Computed values

crystal & space group & theory & remark & ΔHf [eV per atom] & measured \\
\hline
C15 MgCu2 & - & PBE0 & - & -0.12 & formation enthalpy -34.79 kJ/mol, or -0.1202 eV/atom (powder, solution calorimetry in liquid aluminium) \\
TlAsSe2 & P21/c & r2SCAN+D3 & - & -0.28 & - \\
cubic Laves phase LaRh2 & - & vdW-DF3-opt2 & - & -0.71 & - \\
Ce-Pd-Bi compound Ce3Pd3Bi4 & No. 220 & PBEsol & - & -0.79 & - \\
Nd10OSe14 & No. 142 & r2SCAN0 & - & -2.48 & - \\
NiSO4·H2O & No. 15 & r2SCAN+rVV10 & - & -1.37 & - \\
sodium trihydrogen selenite & No. 14 & vdW-DF3-opt2 & - & -1.11 & formation enthalpy -1316.6 kJ/mol (single crystal, 298.15 K, solution/reaction calorimetry) \\
Eu3S4 & I-43d & r2SCAN+D4 & - & -2.23 & - \\
CsCl-type thallium chloride & - & r2SCAN & - & -1.17 & formation enthalpy -205.2 kJ/mol (298 K) \\
tetragonal WSi2 & I4/mmm & PET-MAD (a learned potential that was trained on r2SCAN), at its own relaxed structure and not DFT's & - & -0.31 & formation enthalpy -92 kJ/mol (MoSi2-type, C11b, 298 K) \\
Ba4Ga4SnSe12 (barium gallium tin selenide) & No. 114 & HSE06 & - & -1.34 & - \\
orthorhombic molybdenum trioxide & - & BLYP & it relaxed far from the starting structure & -2.07 & formation enthalpy -745.3 kJ/mol, or -1.931 eV/atom (298 K, Kubaschewski thermochemical tables) \\
TlBiS2 & R-3m & SCAN & - & -0.41 & - \\
rhombohedral nickel subsulfide & - & PET-OMATPES (a learned potential that was trained on r2SCAN), at its own relaxed structure and not DFT's & - & -0.42 & formation enthalpy -216 kJ/mol (give or take 0.017, at 298 K, by oxide-melt solution calorimetry) \\
CsCdAuS2 (cesium cadmium gold sulfide) & No. 67 & r2SCANh & - & -0.91 & - \\
neodymium ditelluride & No. 129 & rev-vdW-DF2 & - & -1.30 & - \\